compound, space group, case, theory, remark, result, observed
AlZnIrLi, "F-43m, No. 216", -, r2SCAN, -, "r2SCAN electron-phonon resistivity at 300 K in the lowest-resistivity direction 6.63 micro-ohm cm; r2SCAN electrical resistivity anisotropy ratio (max/min) 1; Ziman resistivity ρe-ph at T = 77 K (r²SCAN) 1.09 micro-ohm cm; phonon-limited temperature coefficient of resistivity α (r2SCAN, 300 K) 0.37 % per K; Drude momentum relaxation time at T = 300 K calculated with r²SCAN 13.2 fs; ħω_p (r²SCAN) 7.49 eV", -
RbHSe, "P63mc, No. 186", -, r2SCAN, -, mass density 2.93 g/cc; E_hull (compound itself excluded from the hull) 26 meV atom⁻¹; energy of cohesion 2.67 eV per atom, -
TaO5As, "P212121, No. 19", -, r2SCAN, without LO-TO splitting, top zone-centre optical mode 1064 cm⁻¹, -
In2Rh, "Fm-3m, No. 225", -, PBE, -, mass density 8.46 g/cc; E_hull (compound itself excluded from the hull) 43 meV atom⁻¹; energy of cohesion 3.74 eV per atom; total DOS at the Fermi energy 0.54 per eV per atom, -
Li2MgGeS4, P-42m, "gap: own, wavelength: 589, thickness: 500", "r²SCAN with independent particles and r²SCAN's gap, where absorption reaches 1 per μm", "by direct transitions alone, 0.62 eV above the indirect gap", threshold energy hν for an absorption coefficient of 1 per micron 4.15 eV, -
CrAgKO4, "Cmcm, No. 63", -, HSE06, -, theoretical min. direct gap 2.68 eV, -
Sn2Sb2Se5, C2/m, -, r²SCAN+rVV10, -, mean atomic volume 28 Å^3/atom, -
LiMgSi, P-62m, -, r2SCAN, -, theoretical electronic band gap 0.0 eV, -
Tl4Te3, "I-43d, No. 220", -, "PBEsol, at 300 K with vibrations", -, atomic volume at 300 K with phonon contributions (PBEsol) 31.72 Å^3/atom, -
TlHgTaS4, I-4, -, PBE, -, net magnetic moment μ 0.0 μB/atom, -
Li9B3Sb2, "C2/m, No. 12", -, r2SCAN, -, mass density 2.66 g/cc; E_hull (compound itself excluded from the hull) 53 meV atom⁻¹; energy of cohesion 3.17 eV per atom; total DOS at the Fermi energy 0.07 per eV per atom, -
Cd2Pt3Li, "P4/mmm, No. 123", -, "HSE06, intrinsic part, bands filled at 300 K", -, "spin Hall conductivity (HSE06) 411 ħ/e S/cm; unconventional spin Hall conductivity (HSE06, spin polarisation along the spin flow) 12 ħ/e S/cm", -
Li2CuAl, F-43m, -, r²SCAN+rVV10, -, net magnetic moment μ 0.0 μB/atom, -
RaBaPb2, Amm2, -, "PET-MAD, harmonic (on a structure that the potential relaxed and DFT didn't)", -, "lowest zone-center optical phonon frequency (MLIP, imaginary shown as negative) 43 cm⁻¹; ω_max(Γ) (MLIP, no LO-TO splitting) 101 cm⁻¹; lowest phonon frequency at cell-doubling wavevectors from a machine-learning potential (negative if imaginary) 17 cm⁻¹; most negative phonon frequency (MLIP, 0 if no imaginary modes) 0 cm⁻¹; upper limit of the phonon spectrum predicted by an ML potential 101 cm⁻¹; mean phonon frequency ⟨ω⟩ (MLIP) 61 cm⁻¹", -
rock-salt ZrN, Fm-3m, -, PBEsol, -, "isochoric thermal pressure coefficient γV at 300 K calculated with PBEsol 5.03 MPa/K; absolute value of the average CLTE at 300 K, calculated with PBEsol 6.4 ×10⁻⁶ K⁻¹", -
YPd7As2, I4/mmm, -, r2SCAN, -, enthalpy of formation -0.6 eV per atom, -
Al16Cu9, "Fm-3m, No. 225", -, r2SCAN, -, smallest principal plasma frequency ħω_p 6.63 eV; solar-weighted absorptance of a planar surface 33 %; localised surface plasmon Q factor (−ε1/ε2) for 555 nm light 0.00; reflectivity R(λ = 555 nm) 46 %; luminous transmittance in daylight (10 nm film) 26 %; polarised reflectance contrast ΔR at 555 nm 0 points, -
RaSrAs2, P-62m, temperature: 300, "Boltzmann equation in PET-MAD, on a structure that the potential relaxed and DFT didn't", -, "relative coherence contribution to the lattice thermal conductivity at 300 K (BTE, machine-learned potential) 7 %; MLIP-BTE ratio of four-phonon to total scattering for heat-conducting modes at T = 300 K 6 %; phonon mean-free-path at a normalised accumulated thermal conductivity of 0.5 at 300 K (Peierls–Boltzmann equation, ML interatomic potential) 21.3 nm", -
PdK2C2, "P-3m1, No. 164", -, "an independent-particle absorption spectrum (r²SCAN+rVV10, shifted to HSE06's gap)", -, birefringence at a wavelength of 589 nm 1.366; index of refraction n for 589 nm light 2.63; theoretical absorption onset relative to the band gap 0.03 eV, -
TeO2, "P21/c, No. 14", -, r²SCAN+rVV10, -, ε(0) 18, "TeO2 (P41212): static permittivity 23.4 (single crystal, 298 K)"
Li2GeMoN4, "Pmn21, No. 31", temperature: 300, "Boltzmann equation in PET-MAD, on a structure that the potential relaxed and DFT didn't", -, "orientationally averaged κph at T = 300 K from the BTE with MLIP force constants 29.36 W m-1 K-1; κph at 300 K along the most thermally conductive direction, from the BTE using a machine learning potential (MLP) 48.35 W m-1 K-1; lattice contribution to the thermal conductivity at 300 K, minimized over direction (Boltzmann equation, ML interatomic potential) 13.52 W m-1 K-1; ratio of κL along the most conductive direction to that along the least conductive at 300 K (Boltzmann transport, ML interatomic potential) 3.58; directionally averaged lattice thermal conductivity κL of the isotopically pure crystal at 300 K from the phonon BTE with an ML potential 32.64 W m-1 K-1; mean relative phonon linewidth at 300 K (BTE, machine-learning potential) 0.7 %", -
MnF4, "P43212, No. 96", -, r²SCAN+U, -, enthalpy of formation -2.4 eV per atom, MnF4 (phase not stated): formation enthalpy -1108 kJ/mol (298 K)
Zr2CH2, "P-3m1, No. 164", -, r²SCAN+rVV10, -, enthalpy of formation -0.9 eV per atom, -
rhombohedral LaOF, -, -, r2SCAN, -, enthalpy of formation -4.2 eV per atom, "formation enthalpy -1211 kJ/mol (powder, 298 K, oxide melt drop solution calorimetry)"